zinc-blende HgSe (F-43m), +3% biaxial strain in the (001) plane by PBEsol → mass per unit volume 7.958 g cm⁻³, average nearest-neighbor distance 2.669 Å, minimum distance from Hg to its nearest neighbors 2.669 Å, largest Hg–ligand distance in the first coordination shell 2.669 Å, strain along the (001) plane normal -4.668 % [observed: unstrained HgSe (tiemannite, F-43m): density 8.266 g/cm³]
ScNbO<sub>4</sub> (No. 115) by RPBE → harmonic average of the effective mass of holes over crystal directions 1.283 m0
BaB<sub>6</sub> (No. 221), -3.6% biaxial strain parallel to (110) by PBE (remark: without LO-TO splitting) → highest-frequency Γ mode without LO–TO splitting 1210 cm⁻¹
Li<sub>6</sub>FeB<sub>4</sub>O<sub>10</sub> (No. 2) by PBE+U → calculated k-mesh bandgap (can be wider than the actual bandgap, values under 0.1 eV given as 0) 3.89 eV
pyrite-type CoTe<sub>2</sub> by revTPSS → DOS within ~0.4 eV of E<sub>F</sub> 0.668 states/eV per atom
Si<sub>2</sub>GeO<sub>6</sub> (No. 21), +2.4% biaxial strain parallel to (100) by SevenNet-l3i5 (machine-learned potential) → elastic strain energy 8.844 meV/atom, average of the two in-plane principal stresses (tension taken as positive) 3.968 GPa
Ba<sub>2</sub>TaSnO<sub>6</sub> (No. 123), at 2.5 GPa by PBE → atomic volume 14.6 Å^3/atom
Zn2SeS (P-4m2) by MACE-MPA-0 (machine-learned potential) → atomic volume 21.9 Å^3/atom
SiC (P-6m2) by PBEsol → atomic volume 9.0 Å^3/atom [observed: SiC (27-layer polytype, R3m): volume 10.34 Å³/atom (diffraction)]
NaMgVO<sub>4</sub> (No. 63) by PBE+U → a-axis length 5.706 Å, b lattice parameter 8.916 Å, length of lattice vector c 6.837 Å
Be2Zn3S4Se (R3m) by PBEsol → effective mass of electrons 0.21 m0
Pb<sub>3</sub>Sn<sub>2</sub>Se<sub>2</sub>Te<sub>3</sub> (No. 107), at 6 GPa by PBE → a-axis length 4.341 Å, length of lattice vector c 30.70 Å, mass per unit volume 8.033 g cm⁻³, average nearest-neighbor distance 2.998 Å, largest Pb–ligand distance in the first coordination shell 3.254 Å, volumetric change -11.40 %